First-principles data

Ga3Al5As8 (P3m1), -2.4% biaxial strain in the (11-20) plane; PBE0@PBE; calculated direct gap E_g,dir 2.115 eV
LaTaN2O (No. 69), [010] axis strained by +2%, remaining dimensions unchanged; PBE (remark: doubtful); effective mass of electrons 0.29 m₀
SiGe (P3m1); PET-OMAD-S (machine-learned potential) (remark: without LO-TO splitting); highest-frequency Γ mode without LO–TO splitting 460 cm-1 [experiment: Si0.5Ge0.5 (diamond-type random alloy, Fd-3m): highest zone-centre phonon 490 cm⁻¹ (film, 300 K, Raman scattering)]
YSc4N5 (C2/m); PET-OMat-S (machine-learned potential); softest optical mode frequency at q = 0 (negative if unstable) 174.9 cm-1
tungsten diselenide (WSe2), two-dimensional (2D) nanosheet, strained +1% along both in-plane axes; r²SCAN; effective mass of electrons 0.31 m₀
LaNiLi (P-62m); PET-OMat-S (machine-learned potential); elastic modulus C44 22.22 GPa; ν (Hill average) 0.321; longitudinal sound velocity v_l (polycrystalline) 3.525 km s⁻¹; transverse elastic wave velocity in the polycrystal 1.812 km s⁻¹; Debye temperature from elastic wave velocities 221.0 K
Pb3ZrTi2O9 (No. 25), +2% equibiaxial strain in (001); r²SCAN; lattice constant a 4.062 Å; unit cell dimension b 12.08 Å; c-axis lattice parameter 4.178 Å; crystallographic density D_x 7.719 g/cm3; mean distance to the closest neighbouring atom 2.037 Å; shortest center-to-vertex distance in the O coordination polyhedron 1.766 Å
Ni2AuSn (No. 225); rSCAN; E_f -0.09 eV atom⁻¹
W2MoN3 (No. 187); PBE; bulk modulus B_0 351 GPa
NbSiC2 (No. 186); PBEsol; average volume per atom 12.2 Å³/atom
w-boron nitride (No. 186); PW91; average volume per atom 5.9 Å³/atom [experiment: BN (F-43m): volume 5.91 Å³/atom (diffraction)]
TaNbO5 (No. 31); TPSS (remark: doubtful: it includes the strain energy of another functional's geometry); E_f -2.65 eV atom⁻¹